In the lab, LaMnO3 (Pnma) shows an ordered moment of 3.9 μB (perovskite, for Mn). PBE+U gives LaMnO3 (Pnma) a largest atomic moment of 3.41 μB, a magnetisation of 0.73 T and a lead of parallel spins over the best other order of 12 meV per magnetic atom. r²SCAN+rVV10 predicts that Cs2SrV4O12 (P4/mmm) has a bulk modulus of 57 GPa. When SO3 (P21/c) is measured, the volume is 13.78 Å³/atom (diffraction). r2SCAN predicts that beta-sulfur trioxide (No. 14) has a volume of 13.9 Å³/atom. r²SCAN+rVV10 gives Ba2Cl5Cs (No. 140) a volume of 32.2 Å³/atom. r2SCAN gives B2MgN2O (No. 36) a volume of 7.9 Å³/atom. the learned potential PET-MAD, at its own relaxed structure and not DFT's gives BO6RbSi2 (No. 9) a volume in a learned potential, at its own relaxed structure of 16.03 Å³ per atom, a formation energy in a learned potential, at its own relaxed structures of -2.788 eV per atom and an energy above rivals in a learned potential, at its own relaxed structures of 64 meV per atom. r²SCAN+rVV10 predicts that rubidium tetrafluoroaluminate (RbAlF4) (No. 63) has a shear modulus of 14.9 GPa and a Young's modulus of 39.9 GPa. r²SCAN+U predicts that BrCl3Ni2 (No. 166) has a largest atomic moment of 1.68 μB, a magnetisation of 0.36 T and a lead of parallel spins over the best other order of 2 meV per magnetic atom.